Calculated properties

1. trigonal LaLuO3 (lanthanum lutetium oxide) (space group P3m1), ε_biax = +3% in the (0001) plane: PBEsol volume 14.6 Å³/atom
2. rhombohedral Si2CGe (space group R3m), uniaxial strain ε = +0.75% along [11-20]: PBE volume 15.4 Å³/atom
3. InAl2P2Sb (space group P3m1), on the lattice of InAl2P2As: PBE lowest optical phonon at the zone centre (negative if imaginary) 38.68 cm⁻¹
4. tetragonal AlNbO4 (aluminium niobate) (space group P-4m2): PBE (remark: doubtful) electron effective mass 0.72 m_e
5. 1T-NiTe2 (space group P-3m1), +2% biaxial strain in the (0001) plane: r²SCAN+rVV10 lowest optical phonon at the zone centre (negative if imaginary) 71.99 cm⁻¹
6. orthorhombic Ti3NbSi2Ge2 (space group Pmmm): PET-OMAD-S (machine-learned potential) shear modulus (Hill average) 43.57 GPa, Young's modulus (Hill average) 118.0 GPa, Poisson's ratio (Hill average) 0.354, longitudinal speed of sound in a polycrystal 5.671 km/s, transverse speed of sound in a polycrystal 2.698 km/s, elastic Debye temperature 364.9 K
7. trigonal Hg2AsBr (space group P3m1): PET-OMAD-S (machine-learned potential) formation energy -0.08 eV/atom
8. cubic NiSi (nickel monosilicide) (space group F-43m): r2SCAN (remark: doubtful: it includes the strain energy of another functional's geometry) energy relative to the Pmmn structure 684.1 meV/atom
9. Ti2Si (space group R-3m): rev-vdW-DF2 lowest optical phonon at the zone centre (negative if imaginary) 238.7 cm⁻¹
10. cubic EuTe (europium(II) telluride) (space group Fm-3m): PBEsol mean Fermi velocity 1.567 10⁵ m/s, largest spin moment on one atom 6.598 μB [measured: ordered moment = 6.94 μB (NaCl type, for Eu, extrapolated to 0 K)]
11. trigonal MgCoO2 (space group P3m1): PET-OMat-S (machine-learned potential) elastic constant C44 33.64 GPa, Poisson's ratio (Hill average) 0.370, longitudinal speed of sound in a polycrystal 6.521 km/s, transverse speed of sound in a polycrystal 2.961 km/s, elastic Debye temperature 431.0 K
12. monoclinic Nb3W3C5 (space group Cm), ε_biax = +0.8% in the (001) plane: r2SCAN longest distance from Nb to its first shell of neighbours 2.288 Å, strain normal to the (001) plane -0.573 %
13. Sc4InN5 (space group R-3m), -1.5% biaxial strain in the (0001) plane: PET-MAD-S 1.6 (machine-learned potential) volume 11.2 Å³/atom
14. monoclinic CoNi2GeSi2 (space group Pm): PBEsol formation energy -0.46 eV/atom
15. cubic Li16EuAl12 (space group I-43m): PBE+U largest spin moment on one atom 6.700 μB
16. GaS (gallium(II) sulfide), isolated sheet: PBEsol computed band gap 2.34 eV
17. cubic perovskite SrNbO3, uniaxial strain ε = -1.5% along [110]: PET-OMAD-S (machine-learned potential) (remark: without LO-TO splitting) highest zone-center phonon 628 cm-1
18. orthorhombic Hf3N2O3 (space group Cmcm), uniaxial strain ε = +1.5% along [001]: PBE electron effective mass 0.91 m_e
19. tetragonal Mg2ZnO3 (space group I4/mmm), uniaxial strain ε = +0.8% along [100]: SevenNet-0 (machine-learned potential) volume 9.9 Å³/atom
20. bct Sn (space group I4/mmm): r2SCAN elastic constant C44 19.56 GPa
21. rhombohedral RuCo2Ni2Si10 (space group R-3m), ε_biax = -2% in the (0001) plane: PBEsol lattice constant a 3.697 Å, lattice constant c 48.46 Å, density 5.359 g/cm³, mean distance to the nearest neighbour 2.279 Å, shortest distance from Co to its first shell of neighbours 2.254 Å, longest distance from Co to its first shell of neighbours 2.304 Å
22. orthorhombic Na2AuP (space group Cmcm), uniaxial strain ε = +0.5% along [001]: PET-MAD-S 1.6 (machine-learned potential) lowest optical phonon at the zone centre (negative if imaginary) 55.82 cm⁻¹
23. rhombohedral ordered PbS0.8Se0.2 (space group R-3m), uniaxial strain ε = +1.6% along [1-100]: PBE lattice constant c 52.07 Å, density 7.416 g/cm³, mean distance to the nearest neighbour 3.017 Å, shortest distance from Se to its first shell of neighbours 3.091 Å, longest distance from Se to its first shell of neighbours 3.097 Å, mean transverse strain -0.480 %
24. monoclinic ordered MoS0.75Se1.25 (space group Pm), uniaxial strain ε = +1% along [100]: PET-OMAD-S+D3(BJ) (machine-learned potential) volume 18.0 Å³/atom
25. tetragonal ordered Ba0.5Sr0.5TiO3 (space group P4/mmm): GW (G0W0 from PBE) computed smallest direct gap 3.346 eV [measured: Ba0.5Sr0.5TiO3 (alloy, Pm-3m): smallest direct gap = 3.96 eV (film, optical transmittance)]
26. CsCl-type VFe: SCAN (remark: doubtful) volume 12.6 Å³/atom [measured: volume = 12.32 Å³/atom (diffraction)]
27. orthorhombic Ag7Cd (space group Cmmm), ε_biax = -1% in the (010) plane: GFN1-xTB (tight binding) energy relative to the unstrained cell 0.862 meV/atom, mean in-plane stress, positive in tension -0.889 GPa
28. monoclinic Ge5Si7 (space group Cm), ε_biax = -0.5% in the (001) plane: HSE06@PBE computed smallest direct gap 1.267 eV
29. cubic Laves phase ZrMo2, ε_biax = +0.8% in the (001) plane: PBEsol lowest optical phonon at the zone centre (negative if imaginary) 167.2 cm⁻¹
30. orthorhombic LiLaCdP2 (space group Pmmm), under an applied pressure of 5 GPa: PBE volume 19.0 Å³/atom
31. tetragonal AgCu2Ga (space group P4/mmm): r2SCAN density of states within about 0.2 eV of the Fermi level 0.250 states/eV per atom, mean Fermi velocity 11.03 10⁵ m/s
32. trigonal Ga2AlAs3 (space group P3m1): HSE06+D3(BJ) computed smallest direct gap 1.392 eV